Simulation summary

Within r²SCAN, Al2 Co1 O8 Se1 (space group Cmmm) (lattice parameters set to CoAl$_{2}$TeO$_{8}$ values) is found to have a largest on-site spin moment of 0.727 Bohr magnetons.
RbCrI3 (space group C2/m) was studied in mBJ, where its largest on-site spin moment equals 3.722 Bohr magnetons.
Within PBEsol+U, Bi1 Fe1 Ga2 O6 (space group R3) (lattice parameters set to BiIn$_{2}$FeO$_{6}$ values) is found to have a largest on-site spin moment of 4.136 Bohr magnetons.
Co1 F4 Li1 (space group Cmmm) was studied in LDA (remark: not the ground state), where its largest on-site spin moment equals 2.700 Bohr magnetons. Experiment gives Co1 F4 Li1 (P21/c) an ordered moment of 3.62 μB (for Co, at 2 K, by neutron diffraction, on a powder).
Within HSE, H1 O2 Sr1 V1 (space group P4/mmm) is found to have a largest on-site spin moment of 1.766 Bohr magnetons. Experiment gives it an ordered moment of 1.56 μB (for V).
Mg1 Ni1 O2 (space group Pmmm) was studied in HLE16, where its largest on-site spin moment equals 1.313 Bohr magnetons.
Within r²SCAN, O2 Pr2 S1 (space group P$\bar{3}$m1) ((11$\bar{2}$0) in-plane biaxial strain of +0.5%) is found to have a largest on-site spin moment of 1.834 Bohr magnetons.
CrSn2O6 (space group P42/mnm) was studied in v2-sregTM, where its largest on-site spin moment equals 1.944 Bohr magnetons and its median optical transition energy E$_{med}$ equals 4.796 eV.
KFeO6Br (space group P312) (at 5 GPa) was studied in PBEsol+SOC, where its largest on-site spin moment equals 1.652 Bohr magnetons and its maximum absolute local orbital moment equals 0.001 Bohr magnetons.
Within PBEsol0, Cu1 N2 O8 Sr2 (space group C2/m) is found to have a largest on-site spin moment of 0.693 Bohr magnetons and a median optical transition energy E$_{med}$ of 13.88 eV.
Within GGA-PBEsol, Br4 Cs2 F2 Mn1 (space group I4/mmm) (lattice parameters set to Cs$_{2}$MnF$_{2}$Cl$_{4}$ values) is found to have a largest on-site spin moment of 2.843 Bohr magnetons.
Within GGA-PBEsol, Ca3HfMn2O9 (space group P-3m1) is found to have a largest on-site spin moment of 2.532 Bohr magnetons.